Calculated properties

Compound	Symmetry	Case	Theory	Calculated minimum vertical band gap [eV]	experiment
Bi2Te3	R-3m	+2% biaxial strain in the (0001) plane	r2SCAN+rVV10	0.479	unstrained Bi2Te3 (R-3m): smallest direct gap 0.18 eV
HfS2	Pa-3	-	mBJ	1.427	-
Al<sub>3</sub>PAsSb	P3m1, trigonal	[11-20] axis strained uniaxially by +2%	GGA-PBE	0.446	-
MoSe<sub>2</sub>	-	atomically thin sheet, biaxial in-plane strain ε = +0.75%	HSE06@PBE	1.801	-
TiSiN<sub>2</sub>O	Cc, monoclinic	(010) in-plane biaxial strain of -1.2%	B3LYP	4.192	-
15R-SiC	-	+1.5% biaxial strain parallel to (0001), zero out-of-plane strain	GGA-PBEsol	3.129	unstrained SiC (3C, F-43m): smallest direct gap 6.0 eV (298 K)
ScBiIn2O6	P-3m1	-	r²SCAN	2.526	-
t-HfO<sub>2</sub>	-	[100] axis strained uniaxially by -0.8%	r²SCAN	5.307	unstrained HfO2 (phase not stated): smallest direct gap 5.9 eV
YInB<sub>2</sub>N<sub>4</sub>	Cm, monoclinic	P = 5 GPa	HSE06@PBE	1.895	-
wurtzite CdS	-	-	r2SCAN+D3(BJ)	1.585	band gap 2.42 eV (wurtzite, at Γ)
Mg<sub>2</sub>ZnO<sub>3</sub>	C2/m, monoclinic	(001) in-plane biaxial strain of +0.75%	GGA-PBEsol	2.981	-
delafossite AgInO<sub>2</sub>	-	-	HSEsol	2.281	smallest direct gap 3.0 eV (3-layer polytype, powder, diffuse reflectance)
Mg4GeHfO8	P3m1	-	HSE06@PBE	5.240	-
CaZnSeTe	R3m, rhombohedral	-	PBE0@PBE	3.045	-
InGaS<sub>2</sub>	P-6m2, hexagonal	[0001] axis strained uniaxially by -1.5%	HSE06@PBE	1.710	-
WMoS<sub>4</sub>	-	atomically thin sheet, biaxial in-plane strain ε = -1.5%	HSE06@PBE	2.391	-